Formula & Symmetry & Case & Functional & Remark & Result & measured \\
\hline
CrNbO2S2 & Cmmm & - & LDA & doubtful: it includes the strain energy of another functional's geometry & ΔE$_f$ -1.7 eV per atom & - \\
ordered AlSe$_{0.25}$S$_{0.75}$ & #6 & - & GW (G0W0@PBE) & - & calculated smallest direct gap 2.910 eV & - \\
Cu3Au-type LiAu$_3$ & - & - & GGA-PBE & - & average volume per atom 17 Å³ per atom & volume 15.68 Å³/atom (diffraction) \\
Pd$_6$Ge$_2$Si & #174 & biaxially strained by -3.6% in the (0001) plane & GGA-PBEsol & - & average volume per atom 14 Å³ per atom & - \\
Zr$_3$Fe$_4$Si$_4$ & #71 & - & GGA-PBE & - & average volume per atom 14 Å³ per atom & - \\
RuCoNiAl & #216 & - & PET-OMat-S (machine-learned potential) & - & lowest q = 0 optical phonon frequency ν$_{opt}$ (minus sign if imaginary) 187.3 1/cm & - \\
Sr$_3$ReH$_7$ & #194 & -3% uniaxial strain parallel to [0001] & GGA-PBEsol & doubtful & reciprocal of the direction-averaged inverse hole effective mass 1.496 m₀ & - \\
delta′-NbN & - & - & GGA-PBE & - & ΔE$_f$ -1.1 eV per atom & NbN (phase not stated): formation enthalpy -235.1 kJ/mol, or -1.218 eV/atom (298 K) \\
Au2IBr & I41md & - & PBE+D3(BJ) & - & mean high-frequency relative permittivity 5.721; n$_∞$ (orientational average) 2.392 & - \\
WNbSi$_2$ & #26 & - & LDA & - & D(E) averaged from about 0.2 eV below to about 0.2 eV above E$_F$ 0.690 states/eV per atom & - \\
ordered InGa$_{0.5}$Al$_{0.5}$O$_3$ & #8 & biaxially strained by -2.4% in the (100) plane & GGA-PBEsol & - & average volume per atom 11 Å³ per atom & - \\
RuCo2Ag & P3m1 & - & LDA & - & D(E) averaged from about 0.2 eV below to about 0.2 eV above E$_F$ 0.997 states/eV per atom; Fermi velocity averaged over the Fermi surface 3.050 10⁵ m/s; degree of spin polarisation around E$_F$ -4.28 %; maximum local spin moment 1.687 Bohr magnetons & - \\
L10 MnGa & P4/mmm & - & GGA-PBEsol & - & net magnetization 1.2 Bohr magnetons per atom & - \\
BaPbZr$_2$O$_6$ & #107 & - & MACE-MPA-0 (machine-learned potential) & without LO-TO splitting & highest Γ-point phonon frequency 757 1/cm & - \\
In$_2$AlN$_3$ & #156 & biaxially strained by -2% in the (0001) plane & PBEsol+D3 & - & E$_{strain}$ 9.609 meV per atom; direction-averaged in-plane stress σ$_{ip}$ (positive for tension) -5.759 GPa & - \\
ordered Mg$_{0.5}$Cd$_{0.5}$SnP$_2$ & #82 & biaxially strained by +3% in the (001) plane & GGA-PBEsol & - & average volume per atom 25 Å³ per atom & - \\
In$_3$PAs$_2$ & #119 & - & GFN1-xTB (tight binding) & - & polycrystalline shear modulus in the Voigt-Reuss-Hill approximation 16.86 GPa; VRH-averaged elastic modulus E 46.07 GPa; C11 84.37 GPa; C12 37.65 GPa; C13 49.70 GPa; C33 72.85 GPa & - \\
Nb$_2$VRu$_5$B$_2$ & #127 & - & GGA-PBE & - & maximum local spin moment 0.000 Bohr magnetons & - \\
PtNiSi$_2$ & #99 & +3% strain along [100], no Poisson relaxation & r²SCAN & - & D(E) averaged from about 0.2 eV below to about 0.2 eV above E$_F$ 0.253 states/eV per atom; Fermi velocity averaged over the Fermi surface 5.760 10⁵ m/s; E$_{strain}$ 7.562 meV per atom; uniaxial stress (tension positive) 6.095 GPa & - \\
ordered Ta$_{1.5}$Nb$_{0.5}$O$_5$ & #6 & biaxially strained by -1.2% in the (010) plane & HSE06@PBE & - & calculated smallest direct gap 4.112 eV & - \\
NiCu$_3$ & #221 & - & GGA-PBEsol & doubtful & D(E) averaged from about 0.2 eV below to about 0.2 eV above E$_F$ 0.549 states/eV per atom; Fermi velocity averaged over the Fermi surface 4.348 10⁵ m/s & - \\
Zr3TiO8 & Pmm2 & - & LDA & - & reciprocal of the direction-averaged inverse hole effective mass 1.582 m₀ & - \\
ordered CoGe$_{0.25}$Si$_{0.75}$ & #4 & 2.5 GPa & GGA-PBE & - & distance from Co to its farthest first-shell neighbor 2.807 angstrom; volume change -1.189 % & - \\
ordered BeCdSe$_{0.5}$Te$_{1.5}$ & #5 & - & GGA-PBEsol & - & lowest q = 0 optical phonon frequency ν$_{opt}$ (minus sign if imaginary) 49.10 1/cm; mean high-frequency relative permittivity 8.109; n$_∞$ (orientational average) 2.848 & - \\
SnMoSe$_4$ & - & sheet, uniaxial strain ε$_{yy}$ = +0.8%, y in-plane and ⊥ shortest lattice vector & GGA-PBE & - & D(E) averaged from about 0.2 eV below to about 0.2 eV above E$_F$ 0.340 states/eV per atom; uniaxial membrane stress (negative in compression) 0.402 N/m & - \\
ZnPtF$_6$ & #148 & +0.5% uniaxial strain parallel to [11-20] & WC & doubtful & reciprocal of the direction-averaged inverse hole effective mass 3.256 m₀ & - \\
Cu$_4$MnF$_7$ & #216 & - & r²SCAN & - & maximum local spin moment 4.430 Bohr magnetons & - \\
bcc Co & - & - & r²SCAN & - & D(E) averaged from about 0.2 eV below to about 0.2 eV above E$_F$ 0.946 states/eV per atom; Fermi velocity averaged over the Fermi surface 4.958 10⁵ m/s; degree of spin polarisation around E$_F$ -72.04 %; maximum local spin moment 2.064 Bohr magnetons & Co (Im-3m): ordered moment 1.7 μB (film, for Co) \\
Mo$_2$Fe & #69 & +1% uniaxial strain parallel to [001] & GGA-PBE & - & net magnetization 0.7 Bohr magnetons per atom & - \\
Cd$_4$Mg$_3$SeTe$_6$ & #160 & - & GGA-PBE & - & reciprocal of the direction-averaged inverse hole effective mass 0.315 m₀ & - \\
ordered Sc$_{0.8}$Al$_{0.2}$N & #166 & - & GGA-PBE & without LO-TO splitting & highest Γ-point phonon frequency 676 1/cm & - \\
SnBi$_2$Sb$_2$Te$_7$ & #164 & 1.5 GPa & PET-OMat-S+D3(BJ) (machine-learned potential) & without LO-TO splitting & highest Γ-point phonon frequency 165 1/cm & - \\